DFT results

* InGa3Al4 in Pm: PBEsol volume 18.0 Å³ per atom
* Zn3Cd2HgS6 in Pm: Stillinger-Weber (force field) volume 22.2 Å³ per atom
* WMoO6 in Pmn2_1: rev-vdW-DF2 volume 12.7 Å³ per atom
* Sn4AsP3 in Pm-3m: PBE+D3(BJ) volume 21.6 Å³ per atom
* FeNi in Pm-3m: EAM (force field) volume 10.8 Å³ per atom [observed: FeNi (P4/mmm): volume 11.49 Å³/atom (diffraction)]
* SrMg3Se4 in Pm-3m: PBEsol volume 23.2 Å³ per atom
* CoNiGeSi in Pmc21: r²SCAN volume 12.4 Å³ per atom
* K4TaNb3S12 in R3m: PET-MAD-S 1.6 (machine-learned potential) volume 23.6 Å³ per atom
* MgCu2ZnO4 in Pmmm: LDA volume 9.1 Å³ per atom
* Zn2STe in R3m: SevenNet-0 (machine-learned potential) volume 24.8 Å³ per atom
* Cs2ZrF6 in P-3m1: r²SCAN volume 19.5 Å³ per atom [observed: volume 19.81 Å³/atom (diffraction)]
* TaWSe4 in C2/m: PBE+D3(BJ) volume 20.5 Å³ per atom